DFT results

Q: What does AM05 give for In4Sb3Bi [P-43m] (remark: without LO-TO splitting)?
A: The highest-frequency Γ mode without LO–TO splitting is 165 cm⁻¹.

Q: What does HSE06 give for Cd2ZnS2Se [Imm2]?
A: The calculated electronic band gap is 2.16 eV.

Q: What does r2SCAN give for HfZrGe2O8 [Cm]?
A: The lowest optical phonon frequency at Γ (imaginary shown as negative) is 91.64 cm⁻¹.

Task: estimate the r2SCAN result for HfFe5 [F-43m] (at 2.5 GPa).
Answer: net magnetization 1.95 μB/atom

Task: estimate the PET-OMAD-S (machine-learned potential) result for ZrTiGe2Si2 [C2].
Answer: volume 15.9 Å³/atom

Q: What does HSE06 give for Hf2Mo3VC6 [P3m1] (constrained to the Hf2Ta3VC6 lattice)?
A: The average DOS within approximately ±0.4 eV of the Fermi level is 0.339 states/eV per atom.

Q: What does PBEsol give for KBi2NbO6 [C2/m]?
A: The heat of formation is -1.89 eV per atom.

Q: What does mBEEF give for RbVCl3 [P63/mmc] (on the lattice of CsVCl3)?
A: The calculated electronic band gap is 1.81 eV.

Q: What does PBEsol give for LiYSSe [R3m]?
A: The heat of formation is -1.81 eV per atom.

Task: estimate the r2SCAN result for Sr2HfZrO6 [Pm].
Answer: lowest optical phonon frequency at Γ (imaginary shown as negative) 51.01 cm⁻¹

Q: What does PBEsol give for RbMg4P3 [P4/mmm]?
A: The bulk elastic modulus is 31 GPa.

Q: What does WC give for VMo3 [Immm]?
A: The calculated electronic band gap is 0.00 eV.

Q: What does r2SCAN give for SrCaSbI [R3m]?
A: The electron effective mass m* is 0.41 m_0.

Task: estimate the r2SCAN result for LiTlMoF6 [P312].
Answer: average DOS within approximately ±0.2 eV of the Fermi level 0.606 states/eV per atom, DOS spin polarization near E_F 100 % and max. atomic spin moment m_s 1.300 μB

Q: What does PET-OMAD-S (machine-learned potential) give for tellurium [R-3]?
A: The bulk elastic modulus is 23 GPa.
As measured, Te (P3121) has a bulk modulus of 23 GPa (298 K, isothermal).

Task: estimate the r²SCAN+D4 result for 8H-silicon carbide (P = 6 GPa).
Answer: lowest optical phonon frequency at Γ (imaginary shown as negative) 115.4 cm⁻¹, average electronic part of the relative permittivity 6.517, long-wavelength refractive index n_∞ averaged over polarisation directions 2.553 and extraordinary minus ordinary refractive index 0.032
When SiC (3C, F-43m) at ambient pressure is measured, the electronic permittivity is 6.52. When SiC (8-layer polytype, P63mc) is measured, the size of the birefringence is 0.0377 (doped, at 584 nm, interference fringes in a prism). When SiC (phase not stated) at ambient pressure is measured, the refractive index is 2.7 (below the absorption edge).

Task: estimate the HSE06 result for Ca3HfZr2N6 [C2/m].
Answer: heat of formation -1.62 eV per atom

Q: What does PET-MAD-S 1.6 (machine-learned potential) give for germanium monoxide [Fm-3m]?
A: The volume is 13.4 Å³/atom.

Q: What does PBEsol give for La2AlGaO6 [R-3] (remark: doubtful: the cell is unstable against strain in DFT)?
A: The elastic modulus C11 is 252.2 GPa, the elastic modulus C12 is 208.9 GPa, the elastic modulus C13 is 103.2 GPa, the elastic modulus C33 is 355.0 GPa and the elastic modulus C44 is 48.01 GPa.

Task: estimate the DD-PBE0+SOC result for LaLu3Se4F4 [Imm2].
Answer: calculated electronic band gap 2.78 eV

Task: estimate the AM05+SOC result for MgVO2 [C2/m] (+2% strain along [100], no Poisson relaxation).
Answer: net magnetization 0.00 μB/atom

Task: estimate the PET-OMat-S (machine-learned potential) result for Hf2ZrAl6 [P6/mmm].
Answer: elastic modulus C44 77.72 GPa, Hill-averaged Poisson ratio 0.268, speed of sound (longitudinal, polycrystalline) 5.472 km/s, transverse wave speed c_T in a polycrystalline solid 3.082 km/s and θ_D^el 390.9 K

Task: estimate the HSE06 result for Li2InAlS2Se2 [C2].
Answer: heat of formation -1.19 eV per atom

Q: What does mBEEF give for MgBe2ZnS4 [P-42m]?
A: The volume is 17.6 Å³/atom.

Task: estimate the PBEsol result for Pb5SeTe4 [R3m].
Answer: volume 42.0 Å³/atom

Q: What does N12 give for Rb4OCl2 [I4/mmm]?
A: The calculated electronic band gap is 0.85 eV.

Q: What does r2SCAN give for GeSb2Se2Te2 [R-3m] (biaxially strained by +1% in the (10-10) plane)?
A: The volume is 27.7 Å³/atom.

Task: estimate the mBEEF result for MoNi2P2 [P-3m1] (remark: doubtful: the average over energy may be far from the value at the Fermi level itself, and can even change the other way).
Answer: average DOS within approximately ±0.2 eV of the Fermi level 0.295 states/eV per atom

Q: What does PBEsol give for LaScZn2 [P4/mmm]?
A: The heat of formation is -0.31 eV per atom.

Q: What does HSE06 give for FrCsAgInCl6 [F-43m]?
A: The calculated electronic band gap is 2.46 eV.

Q: What does LAK give for TiPdCuIn [F-43m]?
A: The average DOS within approximately ±0.2 eV of the Fermi level is 0.498 states/eV per atom and the ⟨v_F⟩ is 3.497 10⁵ m/s.

Task: estimate the PBEsol result for Zr3NiO [Cmcm] (biaxially strained by +0.75% in the (010) plane).
Answer: average DOS within approximately ±0.2 eV of the Fermi level 0.672 states/eV per atom, elastic strain energy 1.647 meV atom⁻¹ and mean biaxial stress (tension positive) 2.205 GPa